Task: estimate the HSE result for MoTa₉ (C2/m).
Answer: density of states N(E) averaged over approximately EF ± 0.4 eV 0.977 states/eV per atom

Task: estimate the HISS result for S_Se (site 1 of 4) in vanadium diselenide (VSe₂) (P6̄m2) (sublattice concentration 1/24).
Answer: net spin magnetisation per cell 12 μB and maximum spin magnetic moment on a single atom 1.359 μB

Q: What does rVV10 give for Ni2Se3S (C2/m)?
A: The min. optical phonon freq. at Γ (imag. as negative) is 62.57 cm⁻¹.

Task: estimate the GGA-PBEsol result for the (112̄0) surface of RhLaP (P6₃/mmc) (6.1 Å thick layer).
Answer: density of states N(E) averaged over approximately EF ± 0.2 eV 1.018 states/eV per atom

Q: What does BEEF-vdW give for the (110) surface of RhCo (P4/mmm) (9.2 Å film)?
A: The magnetic moment per atom is 1.47 Bohr magnetons per atom.

Q: What does HSE give for Lu_In in roquesite (copper indium sulfide) (sublattice concentration 1/8)?
A: The calculated maximum bandgap in the neighbourhood of the Fermi energy is 1.392 eV and the calculated occupied-unoccupied gap is 1.392 eV.
When undoped CuInS2 (chalcopyrite, I-42d) is measured, the band gap is 1.53 eV (single crystal, 300 K, spectroscopic ellipsometry).

Q: What does optB86b-vdW give for Au_Sc[0] (6-fold site) in AuSc₃O₆ (P1̄) (supercell size: 30 atoms, reference: pure elements) (remark: doubtful: it includes the strain energy of another functional's geometry)?
A: The formation energy is 9.83 eV.

Task: estimate the HSE result for ordered Cd₀.₈Hg₀.₂S₀.₂Te₀.₈ (R3m).
Answer: calculated maximum bandgap in the neighbourhood of the Fermi energy 0.731 eV and calculated occupied-unoccupied gap 0.731 eV

Task: estimate the GGA-PBEsol result for the (010) surface of FeCr2S4 (C2/m) (4.7 Å film).
Answer: magnetic moment per atom 0.20 Bohr magnetons per atom

Q: What does HSE give for a film with its surfaces parallel to the (001) planes of SnTaTi (ca. 7 Å thick, outermost tin exchanged for lead)?
A: The calculated bandgap energy is 0.00 eV.

Q: What does HSE give for the (110) surface of MnRh2Al (Fm-3m) (8.4 Å film)?
A: The density of states N(E) averaged over approximately EF ± 0.2 eV is 0.223 states/eV per atom, the spin polarisation in the vicinity of the Fermi level is -30.81 % and the maximum spin magnetic moment on a single atom is 4.405 μB.

Q: What does MS-B86bl give for PtBiS (P213)?
A: The density of states N(E) averaged over approximately EF ± 0.4 eV is 0.437 states/eV per atom.

Q: What does HSE give for the (110) surface of LaHS₂ (P2₁/m) (10.1 Å thick layer)?
A: The EA is 1.33 eV.

Task: estimate the HSE result for Al substituting for Si in CdSiAs2 (P-4m2) (1 in 8).
Answer: density of states N(E) averaged over approximately EF ± 0.4 eV 0.234 states/eV per atom

Task: estimate the r²SCAN result for RhCu3Al6 (P3m1).
Answer: average volume per atom 14.8 Å³ per atom

Task: estimate the HSE result for the (101̄1) surface of iridium (Ir) (R3̄m) (11.7 Å thick layer).
Answer: density of states N(E) averaged over approximately EF ± 0.2 eV 0.912 states/eV per atom

Task: estimate the GGA-PBEsol result for the (100) surface of Rh₃Ir (I4/mmm) (7.6 Å thick layer).
Answer: vacuum work function 5.36 eV

Task: estimate the SCAN0 result for Ga₂InAs₂Sb (I4̄m2).
Answer: calculated maximum bandgap in the neighbourhood of the Fermi energy 1.256 eV and calculated occupied-unoccupied gap 1.256 eV

Q: What does TM give for As_Te in Hf₃S₃Se₂Te (P3m1) (sublattice concentration 1/4) (remark: doubtful: it includes the strain energy of another functional's geometry)?
A: The energy of substitution is 0.91 eV.

Q: What does r²SCAN+rVV10 give for In_Sn (next to 2 S and 4 Se) in Sn₃ZrS₄Se₄ (Cm) (sublattice concentration 1/6)?
A: The calculated maximum bandgap in the neighbourhood of the Fermi energy is 0.274 eV and the calculated occupied-unoccupied gap is 0.000 eV.

Task: estimate the r²SCAN+D3(BJ)-ATM result for Cl_S (site 3 of 6) in Sn₃TiS₆Te₂ (P3m1) (sublattice concentration 1/24) (remark: doubtful).
Answer: density of states N(E) averaged over approximately EF ± 0.4 eV 0.328 states/eV per atom

Task: estimate the HSE result for Cd substituting for Sc in ScCu2InO4 (C2/m) (1 in 4).
Answer: calculated maximum bandgap in the neighbourhood of the Fermi energy 1.666 eV, calculated occupied-unoccupied gap 0.115 eV, net spin magnetisation per cell 1 μB and maximum spin magnetic moment on a single atom 0.379 μB

Task: estimate the GGA-PBEsol result for Al₃Ir (P4₂/mnm).
Answer: density of states N(E) averaged over approximately EF ± 0.4 eV 0.188 states/eV per atom

Q: What does HISS give for Hg₂MgS₃ (Imm2)?
A: The calculated Eg^dir is 1.924 eV.

Q: What does HSE give for the (010) surface of ordered Mg₀.₅Hg₀.₅Se (Cm) (8.6 Å thick layer)?
A: The mean nearest-neighbour (NN) spacing is 2.551 Å, the slab thickness d between the centres of the outermost atoms is 6.968 Å and the shortest interatomic distance d_min is 2.510 Å.

Task: estimate the GGA-PBEsol result for the (010) surface of ordered Ga₀.₆Al₀.₄As₀.₈Sb₀.₂ (Cm) (8.2 Å thick layer).
Answer: EA 4.16 eV

Task: estimate the r²SCAN result for the (100) surface of MoMn2B4 (Immm) (6.0 Å film).
Answer: magnetic moment per atom 0.67 Bohr magnetons per atom

Q: What does r²SCAN give for the (112̄0) surface of PtSrBaGe (R3m) (4.4 Å thick layer)?
A: The mean nearest-neighbour (NN) spacing is 2.747 Å, the slab thickness d between the centres of the outermost atoms is 2.743 Å and the shortest interatomic distance d_min is 2.469 Å.

Q: What does r²SCAN+D4 give for Ba₄BO₇ (P1) (two solute atoms near each other)?
A: The pair association energy (negative favors association) is 4.883 eV.

Task: estimate the r²SCAN result for a film with its surfaces parallel to the (010) planes of Cu₃GeO₄ (thickness t ≈ 11 Å (ordered-cell indices)).
Answer: magnetic moment per atom 0.12 Bohr magnetons per atom

Q: What does GGA-PBEsol give for the (110) surface of Ti2Fe (I4/mmm) (6.3 Å film)?
A: The E_surf is 2.17 J/m2.

Task: estimate the HSE06+D3(BJ) result for Nb_Ta (site 2 of 2) in 6R-tantalum disulfide (sublattice concentration 1/8).
Answer: density of states N(E) averaged over approximately EF ± 0.4 eV 0.406 states/eV per atom